Calculated properties

1. Sc (space group P6/mmm): PBE volume 24.5 Å³ per atom [experiment: Sc (P63/mmc): volume 25.00 Å³/atom (diffraction)]
2. Si: PBEsol volume 20.4 Å³ per atom [experiment: volume 20.02 Å³/atom (298 K, diffraction)]
3. Si6C4SnGe (space group P1), +1% biaxial strain in the (001) plane: PET-OMat-S (machine-learned potential) volume 14.1 Å³ per atom
4. MoVSe4 (space group Cmmm): SevenNet-l3i5 (machine-learned potential) (remark: doubtful: it relaxed to a cell whose proportions differ from the given one's by over 8%) volume 21.6 Å³ per atom
5. Pd2Si (space group P-62m): PBEsol volume 13.9 Å³ per atom [experiment: volume 13.94 Å³/atom (diffraction)]
6. InAl3P2As2 (space group Pmm2): MACE-MPA-0 (machine-learned potential) volume 23.3 Å³ per atom
7. Hf3N4 (space group I-43d): PET-MAD-S 1.6+D3(BJ) (machine-learned potential) volume 15.3 Å³ per atom
8. In2Ga2PAs3 (space group Pm), -2.4% biaxial strain in the (001) plane: PBEsol volume 23.8 Å³ per atom
9. BiRuO3 (space group R3c): PBEsol volume 11.8 Å³ per atom
10. Pb3HfTi2O9 (space group Cmmm), at 8 GPa: MACE-MPA-0+D3(BJ) (machine-learned potential) volume 12.4 Å³ per atom
11. willemite-II Si3N4 (space group I-43d), +1.2% biaxial strain in the (111) plane: PBEsol volume 9.8 Å³ per atom [experiment: unstrained Si3N4 (P63/m): volume 10.39 Å³/atom (150 K, diffraction)]
12. SnGe4SSe4 (space group C2/m), +1.5% biaxial strain in the (001) plane: PET-OMAD-S (machine-learned potential) volume 22.3 Å³ per atom